When the negatively charged NV center with a back carbon atom in cubic SiC strained by (−1.7%, −0.3%, 0%) is calculated with r²SCAN hyperfine tensor, the dipolar coupling b of ¹³C at C1 is 31.8 MHz. We ran an optimally tuned hybrid (PBE-based, with a spin-orbit correction) on CdBiO$_{2}$I in #38 and found that its calculated excess of the least direct gap over the band gap, by the optimally tuned hybrid is 0.16 eV. We ran r²SCAN+rVV10 on okayamalite (Ca$_{2}$SiB$_{2}$O$_{7}$) and found that its volume is 10.0 Å³ per atom. In experiments on Ca2SiB2O7 (P-421m), the volume is 10.19 Å³/atom (diffraction). We ran the study of doping limits (r²SCAN, against HSE06's band edges) on delafossite CuInO2 in R-3m and found that its p-type doping limit above the valence-band top is -0.42 eV. We ran r2SCAN on PrNiSb in P63/mmc and found that its density is 7.69 g/cm³, its energy above competing phases is 51 meV/atom and its states at Fermi level is 0.46 per eV per atom. We ran r²SCAN+rVV10 on the TiScAgS$_{4}$(001) surface in #74 and found that its surface energy is 0.75 J/m². We ran r2SCAN on orthorhombic diarsenic pentoxide and found that its density is 4.45 g/cm³, its energy above competing phases is -144 meV/atom and its cohesive energy is 4.06 eV/atom. In experiments on As2O5 (P212121), the cohesive energy is 4.0329 eV per atom (0 K). In experiments on As2O5 (phase not stated), the density is 4.32 g/cm³ (amorphous powder). When knock-on displacement of Al in GaAs at a strain of +1.5% is calculated with VASP (LDA), the displacement threshold is 7.46 eV, the energy of the Frenkel pair is 4.06 eV, the barrier against return is 0.405 eV and the pair's relaxation volume is -2.34 Å³. We ran PET-MAD (on structures that it relaxed, not DFT) on the (001) surface of ThMn2Si2 in I4/mmm and found that its barrier to splitting gaseous NH3 by a learned potential, which relaxed the structures is 0.05 eV and its barrier to splitting adsorbed NH3 by a learned potential, which relaxed the structures is 0.84 eV. When magnesium dimolybdate in #14 is calculated with r2SCAN, the electron self-trapping energy is 0.58 eV, the depth of the self-trapped electron's level is 1.51 eV and the depth of the level of an electron self-trapped on Mo is 1.51 eV. When RhBiS in #198 is calculated with r²SCAN+rVV10, the energy of formation is -0.52 eV per atom. We ran VASP (PBEsol) on CdTe–CdSe alloy (40% CdSe) doped with Li to 10^17 cm⁻³ and grown at 1000 °C at anion share 0.65 and found that its log10 of the holes per cm³ is 17.24, its acceptor level is 0.0597 eV, its log10 of the solubility per cm³ is 21.45 and its supersaturation is -1.04 eV. When Pd$_{6}$Y$_{2}$B in #225 is calculated with r2SCAN, the energy of formation is -0.84 eV per atom. When NiTh in #62 is calculated with PBE, the energy of formation is -0.44 eV per atom. We ran r2SCAN on the ScLiSb(111) surface in #216 (remark: perhaps lowered by a distortion) and found that its surface energy is 0.36 J/m². When tetragonal LiYO2 in I41/amd is calculated with HSE06, the calculated band gap is 5.96 eV. We ran r²SCAN+rVV10, averaged at 300 K on AlTlF$_{6}$ in #148 and found that its mean hole mass is 3.53 mₑ. When beta-GaS in P63/mmc is calculated with r²SCAN+rVV10, the volume is 21.6 Å³ per atom. Experiment gives GaS (P63/mmc) a volume of 21.57 Å³/atom (diffraction). When Mo$_{2}$AcRbO$_{8}$ in #12 is calculated with HSE06, the calculated band gap is 5.50 eV. When In in Ag at 425 °C and +0.7 GPa is calculated with PBEsol (remark: positive pressure is hydrostatic tension), the solute-vacancy binding energy is 0.0979 eV, the exchange barrier is 0.472 eV and the attempt frequency is 1.95 THz. We ran r2SCAN on Ga$_{3}$Zr in #139 and found that its bulk modulus is 109 GPa. When Ca4P6N12S in I-43m is calculated with r2SCAN, the volume is 14.1 Å³ per atom. We ran our DFT code (r²SCAN) on ZnTe, doped with 10^15.87 cm⁻³ Na and 10^16 cm⁻³ Cl, grown at 475 °C with anion share 0.45 (remark: an upper limit) and found that its log10 of the solubility per cm³ is 10.00. When PbZnF4 in I41/a is calculated with r2SCAN, the density is 6.46 g/cm³, the energy above competing phases is 30 meV/atom and the cohesive energy is 3.85 eV/atom.